Simulation summary

| formula | space group | method | remark | result | experimental value |
|---|---|---|---|---|---|
| xenotime TbPO$_4$ | - | B3LYP | - | isotropic shear modulus 62.8 GPa; isotropic Young's modulus 164 GPa; isotropic Poisson's ratio 0.305; elastic constant C11 257 GPa; elastic constant C12 26.3 GPa; elastic constant C13 94.5 GPa | - |
| zircon DyVO$_4$ | - | HSE06 | - | bulk modulus 140 GPa | bulk modulus = 118 GPa (powder, high-pressure X-ray diffraction in boron nitride) |
| UAl$_3$ | Pm$\bar{3}$m, cubic | r2SCAN+D3 | in its own antiferromagnetic order | net moment 0.00 μB/atom | - |
| ceria (CeO2) | Fm-3m | B3LYP | - | static permittivity 29.0 | static permittivity = 26 (bulk) |
| CeRhAs | Pnma, orthorhombic | rev-vdW-DF2 | - | elastic constant C33 210 GPa; elastic constant C44 32.5 GPa; elastic constant C66 40.9 GPa | - |
| post-perovskite CaIrO$_3$ | - | HSEsol | - | lattice constant a 3.141 Å; lattice constant b 9.731 Å; lattice constant c 7.172 Å | a = 3.145, b = 9.864, c = 7.298 Å (295 K, synchrotron powder X-ray diffraction, on the paper's own axes) |
| Th$_3$N$_4$ | R$\bar{3}$m, rhombohedral | LAK | - | energy of formation -1.83 eV/atom | formation enthalpy = -309 kcal/mol (298 K) |
| PbCu$_2$O$_2$ | C2/c, monoclinic | vdW-DF-cx | - | volume 14.7 Å³/atom | volume = 15.08 Å³/atom (diffraction) |
| hexagonal Pr$_2$O$_3$ | - | optB88-vdW | 4f levels left out | calculated least direct gap 4.09 eV | - |
| TiRh | P4/mmm | rVV10 | - | net moment 0.00 μB/atom | - |
| Mn$_2$ZnAs$_2$ | P$\bar{3}$m1, trigonal | HSEsol | - | energy of formation -0.35 eV/atom | - |
| AlB2-type CrB$_2$ | - | PBE+D3 | in its own antiferromagnetic order | net moment 0.00 μB/atom | - |